At the DFT-r2SCAN level, γ'-MoC (P63/mmc) (at 8 GPa) shows a lattice parameter along the a axis of 2.889 angstrom, a c of 11.28 angstrom, a density of 8.793 g/cc, a mean distance to the closest neighbouring atom of 2.178 angstrom, a shortest C–neighbor distance in the first coordination shell of 2.171 angstrom and a longest C bond length in the first coordination shell of 2.198 angstrom. As measured, MoC (hexagonal) at ambient pressure has a density of 8.8 g/cm³ (theoretical (fully dense), approximate). As measured, MoC (γ', TiAs type, P63/mmc) at ambient pressure has a = 2.932, c = 10.97 Å (298 K).
According to DFT-r2SCAN, ordered Sc<sub>0.5</sub>In<sub>0.5</sub>N (I4<sub>1</sub>/amd) has a lattice parameter along the a axis of 4.604 angstrom, a c of 9.136 angstrom, a density of 6.440 g/cc, a mean distance to the closest neighbouring atom of 2.249 angstrom, a shortest Sc–neighbor distance in the first coordination shell of 2.231 angstrom and a longest Sc bond length in the first coordination shell of 2.303 angstrom.
At the DFT-r2SCAN level, Sn2SiC (P3m1) shows a lattice parameter along the a axis of 3.889 angstrom, a c of 6.547 angstrom, a density of 5.373 g/cc, a mean distance to the closest neighbouring atom of 2.314 angstrom, a shortest C–neighbor distance in the first coordination shell of 2.214 angstrom and a longest C bond length in the first coordination shell of 2.334 angstrom.
According to DFT-r2SCAN, CsC<sub>4</sub>N<sub>3</sub> (P-1) (remark: doubtful: two programs disagree under PBEsol) has a lattice parameter along the a axis of 4.461 angstrom and an average bond length from Cs to its 7 closest atoms of 3.248 angstrom.
According to DFT-r2SCAN, PbSn<sub>5</sub>Se<sub>6</sub> (C2/m) has a lattice parameter along the a axis of 7.403 angstrom, a unit-cell parameter b of 12.81 angstrom, a c of 7.399 angstrom, a density of 6.397 g/cc, a mean distance to the closest neighbouring atom of 2.991 angstrom and a ∠(a, c) of the conventional cell of 109.5 degrees.
According to DFT-HSE06, Mg2Cd3S4Se (R3m) has a lattice parameter along the a axis of 4.135 angstrom, a c of 50.71 angstrom, a density of 3.934 g/cc, a mean distance to the closest neighbouring atom of 2.512 angstrom, a shortest S–neighbor distance in the first coordination shell of 2.450 angstrom and a longest S bond length in the first coordination shell of 2.553 angstrom.
At the DFT-r2SCAN level, Ti3Te (Pm-3n) shows a lattice parameter along the a axis of 5.186 angstrom, a density of 6.457 g/cc and a mean distance to the closest neighbouring atom of 2.670 angstrom.
At the DFT-HSE06 level, In<sub>4</sub>AlGaP<sub>2</sub>As<sub>4</sub> (Cm) shows a lattice parameter along the a axis of 21.70 angstrom, a unit-cell parameter b of 4.169 angstrom, a c of 7.220 angstrom, a density of 4.947 g/cc, a mean distance to the closest neighbouring atom of 2.513 angstrom and a ∠(a, c) of the conventional cell of 109.4 degrees.
According to DFT-r2SCAN, InGaZnO4 (R3m) has a lattice parameter along the a axis of 3.319 angstrom, a c of 25.81 angstrom, a density of 6.351 g/cc, a mean distance to the closest neighbouring atom of 1.986 angstrom, a shortest In–neighbor distance in the first coordination shell of 2.191 angstrom and a longest In bond length in the first coordination shell of 2.197 angstrom. Experiment gives InGaZnO4 (amorphous) a density of 5.9 g/cm³ (film, X-ray reflectivity).
At the DFT-r2SCAN level, Ba<sub>6</sub>Se<sub>3</sub>TeS<sub>2</sub> (C2/m) (-1% equibiaxial strain in (001)) shows a lattice parameter along the a axis of 14.68 angstrom, a unit-cell parameter b of 6.605 angstrom, a c of 9.450 angstrom, a density of 4.785 g/cc, a mean distance to the closest neighbouring atom of 3.238 angstrom and a shortest Se–neighbor distance in the first coordination shell of 3.282 angstrom.
According to DFT-r2SCAN, L10 MnPd (P4/mmm) (+3% uniaxial deformation along [001]) has a lattice parameter along the a axis of 2.855 angstrom, a c of 3.665 angstrom, a density of 8.971 g/cc, a mean distance to the closest neighbouring atom of 2.726 angstrom, a shortest Pd–neighbor distance in the first coordination shell of 2.726 angstrom and a longest Pd bond length in the first coordination shell of 2.855 angstrom. When unstrained MnPd (P4/mmm) is measured, a = 2.877, c = 3.585 Å (diffraction).
According to DFT-r2SCAN, β-molybdenum digermanide has a lattice parameter along the a axis of 3.319 angstrom, a c of 8.190 angstrom, a density of 8.877 g/cc and a mean distance to the closest neighbouring atom of 2.663 angstrom. In the lab, MoGe2 (I4/mmm) shows a = 3.313, c = 8.195 Å (β, X-ray diffraction) and a density of 8.91 g/cm³ (β, MoSi2 type, calculated from X-ray cell).